First-principles data

Task: estimate the LDA+U result for Cu2 O6 Sn1 Ti1 [Pmm2] (remark: not the ground state).
Answer: net magnetic moment μ 0.20 μ_B/atom

Task: estimate the PBEsol0 result for B3 N1 P2 [Imm2] (uniaxially strained by +3% along [010], zero transverse strain).
Answer: calculated bandgap energy 2.04 eV

Q: What does GW (G₀W₀@r2SCAN) give for Cd2HgZnS4 [R3m]?
A: The calculated lowest direct bandgap is 1.489 eV.

Q: What does PBEsol give for In1 O2 S1 Y1 [P4mm]?
A: The calculated lowest direct bandgap is 1.962 eV.

Task: estimate the BLYP result for Rh3CuIn4 [P4/mmm] (remark: doubtful: it includes the strain energy of another functional's geometry).
Answer: heat of formation -0.06 eV atom⁻¹

Task: estimate the rVV10 result for Nb2W2O11 [R-3m].
Answer: heat of formation -2.53 eV atom⁻¹

Task: estimate the PET-OMat-S (machine-learned potential) result for Br6 Ir1 Li1 Rb2 [P-3m1] ((11-20)-plane biaxial strain: +2.4%).
Answer: E_strained − E_unstrained 2.051 meV atom⁻¹ and mean in-plane stress (negative in compression) 0.377 GPa

Task: estimate the r2SCAN result for C2 Co1 N2 S1 Se1 [Cm] (remark: doubtful: it includes the strain energy of another functional's geometry).
Answer: heat of formation 0.16 eV atom⁻¹

Task: estimate the PET-MAD-S 1.6 (machine-learned potential) result for GaGe5 [P-3m1] (remark: doubtful: it relaxed to a cell whose proportions differ from the given one's by over 8%).
Answer: heat of formation 0.51 eV atom⁻¹

Task: estimate the PBEsol result for Ni2In3 [P-3m1] (-0.8% uniaxial strain along [11-20]).
Answer: atomic volume 17.3 Å³/atom
Measurements on unstrained Ni2In3 (P-3m1) find a volume of 17.65 Å³/atom (diffraction).

Q: What does PBEsol give for Ti2Pt2NiCuAl2 [P-4m2] (at 10 GPa)?
A: The atomic volume is 13.3 Å³/atom.

Task: estimate the PBEsol result for rutile ruthenium dioxide ([100], [001] shear strain component = +2.25%).
Answer: calculated bandgap energy 0.00 eV
When unstrained RuO2 (P42/mnm) is measured, the band gap is 0 eV (a metal, no gap).

Task: estimate the PBEsol result for O1 Sb2 Sr2 Zn2 [P6_3/mmc].
Answer: atomic volume 23.5 Å³/atom

Task: estimate the r2SCAN+D3(BJ) result for As2 O1 S1 [P-1].
Answer: bulk modulus 21 GPa

Task: estimate the r2SCAN result for ErAl2 (erbium dialuminide) [P6/mmm].
Answer: net magnetic moment μ 0.94 μ_B/atom
As measured, ErAl2 (C15, Fd-3m) has a saturation moment per atom of 2.53 μB.

Q: What does r2SCAN give for O3 Pt1 Sr1 [Cmcm] (remark: doubtful)?
A: The hole effective mass (harmonic mean over directions) is 1.916 mₑ.